{"formula": "CdCoTc₂O₆", "sg": "R3", "xc": "r2SCAN+U", "calculated bandgap [eV]": 1.41}
{"formula": "Zn₃TeO₆ (trizinc tellurate)", "sg": "R3̄", "xc": "DFT (PBE)", "calculated bandgap [eV]": 1.21}
{"formula": "La₂SbO₂", "sg": "Cmce", "xc": "DFT (PBE)", "calculated bandgap [eV]": 0.52, "experiment": "La2SbO2 (anti-ThCr2Si2 type tetragonal, I4/mmm): band gap 0.17 eV (film, optical absorption)"}
{"formula": "Cs4Cu4Se5", "sg": "C2/m", "xc": "r2SCAN meta-GGA", "calculated bandgap [eV]": 0.00}
{"formula": "Na₂MgSe₂", "sg": "C2/m", "xc": "HSE06 hybrid DFT", "calculated bandgap [eV]": 2.91}
{"formula": "CsY(CN₂)₂", "sg": "R3̄m", "xc": "HSE06 hybrid DFT", "calculated bandgap [eV]": 4.04}
{"formula": "HgSeS2", "sg": "C2", "xc": "HSE06 hybrid DFT", "calculated bandgap [eV]": 1.72}
{"formula": "Cs₂Hg₃Te₄", "sg": "Ibam", "xc": "r2SCAN+rVV10", "calculated bandgap [eV]": 1.51}
{"formula": "CrVO₄ (chromium(III) vanadate)", "sg": "I4₁md", "xc": "PBE+U", "calculated bandgap [eV]": 0.48, "experiment": "CrVO4 (orthorhombic CrVO4-type (phase III), Cmcm): band gap 2.62 eV (powder, 300 K, optical absorption)"}
{"formula": "Mn₃Al₂Si₄", "sg": "C222", "xc": "r2SCAN meta-GGA", "calculated bandgap [eV]": 0.14}
{"formula": "LiBeN", "sg": "P2₁/c", "xc": "r2SCANh", "calculated bandgap [eV]": 3.94}
{"formula": "SrPbZr2S6", "sg": "Pmc21", "xc": "HSE06 hybrid DFT", "calculated bandgap [eV]": 1.76}